PBEsol predicts that the zirconium copper phosphide ZrCu2P2 (P-3m1) has an area-averaged γ of the equilibrium crystal shape (ECS) of 0.839 J/m2, an area fraction of the dominant facet family in the Wulff shape of 81 %, a Wulff shape flatness of 1.15, a crystal elongation from the Wulff construction of 1, a sphericity of the Wulff shape of 0.84 and a 5 nm particle formation energy of -0.620 eV per atom. r2SCAN+rVV10 predicts that the (120) surface of La5Ge2C2 (Pbam) has a surface energy σ of 1.09 J/m2. HSE06 (on a learned potential's structures, which DFT didn't relax again where its forces were small, with any size correction from that potential's own relaxations, and in HSE06's lattice) gives MgZrO3 (R3c) an energy barrier for interstitial hydrogen migration in three dimensions with the HSE06 hybrid functional of 0.729 eV. r2SCAN predicts that a (20-1)-oriented surface of sodium copper gallium oxide NaCu7Ga8O16 (C2/m) has a surface energy σ of 0.80 J/m2. When LiAlO2 (phase not stated) is measured, the formation enthalpy is -1190 kJ/mol (298 K). HSE06+D3 predicts that α-LiAlO2 (R-3m) has a ΔH_f of -2.96 eV per atom. Measurements on LuNi (Pnma) find a formation enthalpy of -95 kJ/mol (give or take 0.023, by high-temperature direct synthesis calorimetry). r2SCAN gives intermetallic LuNi (Pnma) a ΔH_f of -0.45 eV per atom. r2SCAN gives O24 Sb1 Sc7 Y8(201) surface (P-1) a surface energy σ of 1.14 J/m2. As measured, ZnCO3 (R-3c) has a formation enthalpy of -195.5 kcal/mol (298 K). HSEsol gives smithsonite (ZnCO3) (R-3c) a ΔH_f of -1.58 eV per atom. r2SCAN predicts that the (21-31) surface of CeIr2B (P6222) has a surface energy σ of 1.62 J/m2. HSEsol gives Bi8 Ca8 Cl48 K7 Pb1 (P-1) a calculated bandgap of 1.15 eV. r2SCANh gives intermetallic ScPtAl (Pnma) a magnetization M of 0.00 μB per atom. r2SCAN+rVV10 predicts that Ge2 N6 Sr5 (C2/c) has a closest approach in energy of the next band to the lowest conduction band in the vicinity of the CBM of 0.91 eV, an electron effective mass in the lightest direction of 0.27 m_e, a m*_e along the heaviest axis of 0.36 m_e, an absolute CBM offset between spin channels of 0.00 eV, a splitting between the lowest and next conduction bands at the conduction band minimum of 1.20 eV and a smallest separation ΔE_min to the next band for near-edge hole states of 0.00 eV. HSE06 gives the potassium copper thorium telluride K2Cu2ThTe4 (C2/m) a calculated direct band gap of 1.01 eV. HSEsol gives CaLaAlO4 (I4mm) a ΔH_f of -3.40 eV per atom. r2SCAN gives the titanium tantalum niobium carbide Ti2Ta2NbC5 (R3m) a ΔH_f of -0.81 eV per atom. the study of a defect (r2SCAN, against HSE06's band edges) gives a bismuth atom occupying a sulfur lattice site in calcium zinc oxysulfide (CaZnOS) (P63mc) a defect formation energy at mid-gap under the most favorable growth conditions of 2.53 eV. r2SCAN+rVV10 predicts that a (100)-oriented surface of gold rhodium telluride AuRhTe4 (C2/m) has an electron work function of 5.09 eV. HSE06 predicts that Ag2 Cd1 Ge1 Se4 (I-4) has a calculated bandgap of 1.15 eV. r2SCAN predicts that the gallium vanadium oxide Ga2VO4 (Imma) has a cell volume per atom of 10.4 Å^3/atom. r2SCAN predicts that the zirconium titanium carbide ZrTiC (Imma) has a ΔH_f of -0.71 eV per atom. r2SCAN gives intermetallic DyNiAl2 (Cmcm) a bulk modulus of 99 GPa. r2SCAN+rVV10 predicts that CdGe2O5 (P-1) has a ΔH_f of -1.77 eV per atom. r2SCAN gives Re1 S5 Se1 Ta2 (Cm) a magnetization M of 0.00 μB per atom. LDA predicts that CsCl-type ZrZn has a ΔH_f of -0.30 eV per atom. r2SCAN gives the nickel hafnium silicide Ni2HfSi (Pnma) an area-averaged γ of the equilibrium crystal shape (ECS) of 2.26 J/m2, an area fraction of the dominant facet family in the Wulff shape of 18.6 %, a Wulff shape flatness of 1.04, a crystal elongation from the Wulff construction of 1.01, a sphericity of the Wulff shape of 0.96 and a 5 nm particle formation energy of -0.525 eV per atom. TASK gives the barium zinc oxide BaZn2O3 (Immm) a calculated bandgap of 2.91 eV. Experiment gives BaTe (Fm-3m) a volume of 42.62 Å³/atom (diffraction). r2SCAN+rVV10 gives rock-salt barium telluride (Fm-3m) a cell volume per atom of 43.3 Å^3/atom. HSE06 gives Ba1 O6 Sr1 W1 Zn1 (F-43m) a HSE06 maximum zone-center phonon frequency without the non-analytical term correction of 862 cm-1. a hydrogen-like model (on r2SCAN's band mass) gives a copper vacancy in copper germanium sulfide (Cu2GeS3) (Imm2) (remark: a hydrogen-like estimate) an E_A − E_VBM of the defect (HSE06) of 0.04 eV and a depth of the deepest CTL from the closest band edge (HSE06 hybrid functional) of 0.04 eV. r2SCAN+rVV10 predicts that the (001) surface of scheelite-type BaWO4 (I41/a) has a surface energy σ of 0.57 J/m2. Experimentally, Cd1 Na1 S3 Sb1 (monoclinic) has a density of 4.23 g/cm³ (X-ray density). r2SCAN+rVV10 predicts that Cd1 Na1 S3 Sb1 (C2/c) has a calculated density of 4.30 g/cm3, an energy relative to competing phases of 1 meV/atom and a cohesive energy of 3.22 eV per atom. Experiment gives Bi4Ta2O11 (phase not stated) a density of 9.306 g/cm³ (from XRD lattice parameters). r2SCAN gives the bismuth tantalum oxide Bi4Ta2O11 (P-1) a calculated density of 9.22 g/cm3, an energy relative to competing phases of -2 meV/atom and a cohesive energy of 5.41 eV per atom.